With SCAN+rVV10, we obtain for RbNa4AuP2 [#166] a calculated smallest direct gap of 0.987 eV.
Experiment gives ZnS (4-layer polytype, P63mc) at ambient pressure a volume of 19.81 Å³/atom (diffraction). Calculations on 4H-ZnS (P = 2.5 GPa) with DFT-PBEsol yield a volume of 19 Å³/atom.